Crystal, Symmetry, System, Functional, Remark, Result, lab value
Sr₂ZnIn₃, Cm, cell parameters taken from Sr₂MgIn₃, DFT (PBEsol), -, λ 0.384; electron MFP at 300 K 6.514 nm, -
SrLi2Te2, I4/mmm, -, r2SCAN meta-GGA, -, "calculated direct gap E_g,dir 2.199 eV", -
CoNi₅, P6̄2m, cell parameters taken from CoPd₅, DFT-LDA, -, electronic DOS in a window of about ±0.2 eV centered on the Fermi energy 2.163 states/eV per atom; spin polarization P close to the Fermi level -81.97 %; largest local magnetic moment (spin contribution) 1.951 μ_B, -
Ga₄NP₂Bi, R3m, -, SevenNet-l3i5 (machine-learned potential), doubtful: it relaxed to a cell whose proportions differ from the given one's by over 8%; without LO-TO splitting, highest optical phonon frequency at Γ 424 cm-1, -
ZnZrNi₂, P4/mmm, -, DFT-LDA, -, enthalpy of formation -0.33 eV per atom, -
Sr₃PBr₃, Pm3̄m, -, DFT-LDA, without LO-TO splitting, highest optical phonon frequency at Γ 207 cm-1, -
Hf₄RhIn, P4/mmm, +1.2% (001) biaxial strain, DFT-LDA, -, electronic DOS in a window of about ±0.2 eV centered on the Fermi energy 0.691 states/eV per atom, -
Mn2CoGe, F-43m, -, HSE06 hybrid DFT, -, atomic volume 13.4 Å³/atom, -
W₄Cu, I4/mmm, -, MACE-MPA-0 (machine-learned potential), -, "single-crystal elastic constant C44 89.93 GPa; Poisson's ratio (Hill) 0.349; speed of sound (longitudinal, polycrystalline) 4.699 km/s; isotropic aggregate V_S 2.264 km/s; Debye characteristic temperature from elastic data 305.6 K", -
alpha-AgGaO₂, -, external pressure of 5 GPa, DFT (PBEsol), -, atomic volume 11.6 Å³/atom, "AgGaO2 (Pna21) at ambient pressure: volume 13.59 Å³/atom (293 K, diffraction)"
Mg₃CdO₄, Pmm2, cell parameters taken from Mg₃ZnO₄, r2SCAN+D3(BJ), -, "calculated direct gap E_g,dir 3.041 eV", -
MgCuPtZn₃, Amm2, -, HSEsol, -, electronic DOS in a window of about ±0.4 eV centered on the Fermi energy 0.305 states/eV per atom; mixing energy relative to MgPt₂Zn₃ and MgCu₂Zn₃ in the P6/mmm structure -27.53 meV/atom, -